Q: What does GGA-PBEsol give for Mo1 Nb1 in Imma?
A: The cell volume per atom is 16.3 Å^3/atom.

Task: estimate the GGA-PBEsol result for C1 N2 Nb6 in P312.
Answer: formation enthalpy -0.93 eV atom⁻¹

Q: What does DFT-LDA give for Mg1 S1 Se1 Zn1 in P1?
A: The cell volume per atom is 21.3 Å^3/atom.

Task: estimate the SOGGA result for SnHfSi2O8 in P2/m.
Answer: formation enthalpy -2.59 eV atom⁻¹

Task: estimate the HSE06 hybrid DFT result for Be1 Cd4 S1 Se4 in Imm2.
Answer: theoretical direct band gap 1.773 eV

Task: estimate the PBEsol on HSE06 bands with spin–orbit coupling result for zinc-blende SiGe (P = 4.5 GPa).
Answer: 300 K electron mobility averaged over x, y and z 999.1 cm² V⁻¹ s⁻¹ and μh (300 K, directional average) 1502 cm² V⁻¹ s⁻¹

Task: estimate the HSE06 hybrid DFT result for C1 Sc1 Se1 Y1 in P6̄m2 (remark: without LO-TO splitting).
Answer: highest-frequency Γ mode without LO–TO splitting 576 cm⁻¹

Q: What does HSE06 hybrid DFT give for Al2 Cu1 Pd1 in P4/mmm?
A: The theoretical band gap Eg is 0.00 eV.

Q: What does r2SCAN meta-GGA give for As1 P1 Pd1 Rb2 in P2₁/m (remark: without LO-TO splitting)?
A: The highest-frequency Γ mode without LO–TO splitting is 406 cm⁻¹.

Q: What does HSE06 hybrid DFT give for O2 Te1 in Fdd2 (P = 5 GPa)?
A: The cell volume per atom is 14.3 Å^3/atom.
In the lab, O2 Te1 (P41212) at ambient pressure shows a volume of 14.66 Å³/atom (diffraction).

Task: estimate the HSE06 hybrid DFT result for PdAl2 in Fm-3m (+3.6% biaxial strain in the (001) plane).
Answer: near-Fermi-level density of states (DOS, window half-width ≈ 0.2 eV) 0.338 states/eV per atom, mean Fermi velocity ⟨vF⟩ 12.00 10⁵ m/s, strain energy Es 20.00 meV/atom and mean in-plane stress (negative in compression) 5.122 GPa

Task: estimate the GGA-PBEsol result for GaAsO4 in Cmmm (remark: doubtful: two programs disagree under PBEsol).
Answer: theoretical band gap Eg 0.67 eV

Q: What does r2SCAN meta-GGA give for C2 Hf1 Ti1 in Pmmn?
A: The cell volume per atom is 11.4 Å^3/atom.

Q: What does DFT-LDA give for NiPtSn2 in P-3m1?
A: The formation enthalpy is -0.50 eV atom⁻¹.

Task: estimate the r2SCAN meta-GGA result for Ba2BiInS5 in Cmc21.
Answer: theoretical band gap Eg 1.85 eV
Measurements on Ba2BiInS5 (Cmc21) find a band gap of 1.55 eV.

Q: What does HSE06 hybrid DFT give for Ag1 Al1 Mo2 Ru4 in R3̄m?
A: The cell volume per atom is 14.2 Å^3/atom.

Task: estimate the GGA-PBEsol result for In1 Li1 Pd1 Ti1 in F4̄3m (remark: without LO-TO splitting).
Answer: highest-frequency Γ mode without LO–TO splitting 400 cm⁻¹

Task: estimate the r2SCAN meta-GGA result for Al3 In1 Ru2 in P4/mmm.
Answer: cell volume per atom 15.1 Å^3/atom

Q: What does PBEsol0 give for InMnGaF6 in P312 (+3% biaxial strain in the (0001) plane, other dimensions held)?
A: The magnetic moment is 0.56 μB per atom.

Task: estimate the vdW-DF2 result for NaLiSrSiO4 in I-4 (-1% biaxial strain in the (001) plane).
Answer: strain energy Es 1.115 meV/atom and mean in-plane stress (negative in compression) -1.324 GPa

Task: estimate the GGA-PBEsol result for CoAl2 in I4/mmm (remark: without LO-TO splitting).
Answer: highest-frequency Γ mode without LO–TO splitting 466 cm⁻¹

Task: estimate the TM result for A15 V₃Ge in Pm3̄n.
Answer: cell volume per atom 13.2 Å^3/atom
Experiment gives it a volume of 13.55 Å³/atom (diffraction).

Q: What does r2SCAN+rVV10 give for Be1 Hg1 Mg1 S3 in Imm2 (-3% (001) biaxial strain)?
A: The theoretical band gap Eg is 1.93 eV.

Q: What does GGA-PBEsol give for Ga1 Sc1 in Cmcm?
A: The lowest optical-branch frequency at the BZ center (negative for an imaginary mode) is 106.1 cm⁻¹, the electron-phonon mass enhancement parameter λ is 0.335 and the mean free path le of conduction electrons at 300 K is 4.526 nm.

Q: What does GGA-PBEsol give for As1 In2 P1 in P3m1 (-1.2% (0001) biaxial strain)?
A: The strain energy Es is 3.152 meV/atom and the mean in-plane stress (negative in compression) is -1.601 GPa.

Q: What does r2SCAN meta-GGA give for KMg4SbBi2 in P4/mmm?
A: The theoretical direct band gap is 1.147 eV.

Task: estimate the SCAN+rVV10 result for Ca4 Pd1 in Pm3̄m.
Answer: formation enthalpy -0.33 eV atom⁻¹

Task: estimate the MACE-MPA-0+D3(BJ) (machine-learned potential) result for Cd3 Cs2 S8 Zr2 in P1̄.
Answer: lowest optical-branch frequency at the BZ center (negative for an imaginary mode) 30.57 cm⁻¹

Task: estimate the r2SCAN meta-GGA result for half-Heusler MgAuSn.
Answer: formation enthalpy -0.47 eV atom⁻¹

Task: estimate the MACE-MPA-0+D3(BJ) (machine-learned potential) result for Al2 Ca1 O6 Zr1 in R3.
Answer: cell volume per atom 10.2 Å^3/atom

Q: What does r2SCAN+SOC give for Ca2AuPd in P4/mmm?
A: The theoretical band gap Eg is 0.00 eV.

Task: estimate the HSE06 hybrid DFT result for Au1 K1 O2 in C2/m.
Answer: formation enthalpy -0.75 eV atom⁻¹